With HSEsol, we obtain for the (001) surface of InAlSe2 (C2/c) (12.3 Å film) a theoretical smallest valence-to-conduction band gap at the same k-point of 1.793 eV.
Calculations on a (010) film of Ag2PdF4 (about 9 Å thick (on the ordered crystal's own axes), with H for the outermost F) with DFT (PBEsol) yield a theoretical smallest valence-to-conduction band gap at the same k-point of 1.263 eV.
With PBEsol+D3(BJ), we obtain for the (100) surface of BaLaS2F (P4/nmm) (8.3 Å film) a theoretical smallest valence-to-conduction band gap at the same k-point of 1.299 eV.
Calculations on rhombohedral Cs$_5$CuAs$_2$ (R-3m) with DFT (PBEsol) yield a theoretical smallest valence-to-conduction band gap at the same k-point of 1.136 eV.
With HSE06 hybrid DFT, we obtain for the (100) surface plane of orthorhombic AuGaSe$_2$ (Pna2$_1$) (10.1 Å slab) a theoretical smallest valence-to-conduction band gap at the same k-point of 1.419 eV.
Calculations on the (110) surface plane of tetragonal ordered Mg$_{0.5}$Hg$_{0.5}$Te (I-42d) (9.1 Å slab) with DFT-LDA yield a theoretical smallest valence-to-conduction band gap at the same k-point of 1.461 eV.
Calculations on the (100) surface plane of orthorhombic silver indium selenide (14.6 Å slab) with HSE06 hybrid DFT yield a theoretical smallest valence-to-conduction band gap at the same k-point of 1.479 eV. Experiment gives bulk AgInSe2 (I-42d) a band gap of 1.19 eV (optical transmission edge).
With HSE06+D3, we obtain for a sheet of CdI2 (P-3m1) (1 layer) a theoretical smallest valence-to-conduction band gap at the same k-point of 3.687 eV. In experiments on CdI2 (P63mc), the smallest direct gap is 3.8 eV (at an unstated temperature, by optical reflectivity, on a single crystal).
With HISS, we obtain for tetragonal Al$_2$SiTe (I-42d) a theoretical smallest valence-to-conduction band gap at the same k-point of 1.820 eV and a harmonic mean of the directional hole effective masses of 0.274 mₑ.
Calculations on the (010) surface plane of orthorhombic Mg$_2$CdS$_2$Se (Cmc2$_1$) (3.6 Å slab) with HISS yield a theoretical smallest valence-to-conduction band gap at the same k-point of 4.395 eV.
With DFT (PBEsol), we obtain for the (100) surface plane of orthorhombic Ba$_2$CdBi$_2$ (Cmc2$_1$) (5.0 Å slab) a theoretical smallest valence-to-conduction band gap at the same k-point of 0.932 eV.
Calculations on an atomically thin sheet of tetragonal ThOPo (P4/nmm) (layer number N = 1) with HSE06+D3(BJ) yield a theoretical smallest valence-to-conduction band gap at the same k-point of 1.427 eV and a harmonic mean of the directional hole effective masses of 0.251 mₑ.
With HISS+SOC, we obtain for the (10-10) surface plane of α-uranium(VI) oxide (P-3m1) (19.5 Å slab) a theoretical smallest valence-to-conduction band gap at the same k-point of 3.514 eV. As measured, bulk UO3 (P21) has a band gap of 2.17 eV (experimental value quoted from Idriss).
Calculations on a sheet of Nb2Mo3Se10 (Cm) (1 layer) with HSE06+D3(BJ) yield a theoretical smallest valence-to-conduction band gap at the same k-point of 0.544 eV.
With vdW-DF3-opt1, we obtain for orthorhombic Rb$_2$PdF$_3$Br (Amm2) a theoretical smallest valence-to-conduction band gap at the same k-point of 1.290 eV.
With HSE12s, we obtain for the (100) surface of Al2BP3 (Imm2) (9.0 Å film) a theoretical smallest valence-to-conduction band gap at the same k-point of 1.732 eV.
With HSE06+D3, we obtain for a sheet of B2S2O9 (C2) (1 layer) a theoretical smallest valence-to-conduction band gap at the same k-point of 9.540 eV.
With DFT (PBEsol), we obtain for the (010) surface plane of monoclinic Na$_2$HOBr (P2$_1$/m) (7.4 Å slab) a theoretical smallest valence-to-conduction band gap at the same k-point of 3.624 eV.
With HSEsol, we obtain for the (010) surface plane of monoclinic RbAgHgSe$_2$ (C2/m) (4.4 Å slab) a theoretical smallest valence-to-conduction band gap at the same k-point of 2.893 eV.
With HSE06 hybrid DFT, we obtain for LiMgInO3 (Imm2) a theoretical smallest valence-to-conduction band gap at the same k-point of 4.558 eV.
Calculations on the (11-20) surface plane of rhombohedral lead hafnate (R-3) (8.5 Å slab) with HSE06 hybrid DFT yield a theoretical smallest valence-to-conduction band gap at the same k-point of 4.447 eV. Measurements on bulk PbHfO3 (perovskite, Pbam) find a band gap of 3.4 eV (optical measurement).
Calculations on the (100) surface of B5P2AsSb2 (C2) (15.3 Å film) with HISS yield a theoretical smallest valence-to-conduction band gap at the same k-point of 1.022 eV.
With HSEsol, we obtain for monoclinic IrSiTe (P2$_1$/c) a theoretical smallest valence-to-conduction band gap at the same k-point of 1.842 eV.
With rev-vdW-DF2, we obtain for a (11-20) film of HfTe (about 7 Å thick) (remark: doubtful: the gap is so narrow that the bands may be crossed or inverted) a theoretical smallest valence-to-conduction band gap at the same k-point of 0.229 eV.
Calculations on orthorhombic BaSrMgAs$_2$ (Cmc2$_1$) with HSE06 hybrid DFT yield a theoretical smallest valence-to-conduction band gap at the same k-point of 1.757 eV.
Calculations on the (11-20) surface plane of rhombohedral LiVSe$_2$ (R3m) (13.4 Å slab) with HSE06 hybrid DFT yield a theoretical smallest valence-to-conduction band gap at the same k-point of 1.022 eV.
With r2SCAN+D4, we obtain for the (010) surface plane of monoclinic Cd$_3$O$_2$Cl$_2$ (P2$_1$/c) (10.1 Å slab) a theoretical smallest valence-to-conduction band gap at the same k-point of 1.893 eV.
Calculations on the (100) surface plane of tetragonal CdZn$_4$S$_4$Se (I-4m2) (5.8 Å slab) with HISS yield a theoretical smallest valence-to-conduction band gap at the same k-point of 3.381 eV.
With HSE06 hybrid DFT, we obtain for the (11-20) surface of HgAsP (R3m) (5.1 Å film) a theoretical smallest valence-to-conduction band gap at the same k-point of 1.707 eV.
Calculations on the (110) surface plane of monoclinic AuBiO$_2$ (P2$_1$/m) (9.2 Å slab) with HISS yield a theoretical smallest valence-to-conduction band gap at the same k-point of 2.789 eV.
Calculations on C54 RuAl$_2$ with optB86b-vdW (remark: doubtful: the gap is so narrow that the bands may be crossed or inverted) yield a theoretical smallest valence-to-conduction band gap at the same k-point of 1.213 eV.
Calculations on the (010) surface of HfGeO4 (P21212) (10.0 Å film) with HSE06 hybrid DFT yield a theoretical smallest valence-to-conduction band gap at the same k-point of 4.705 eV.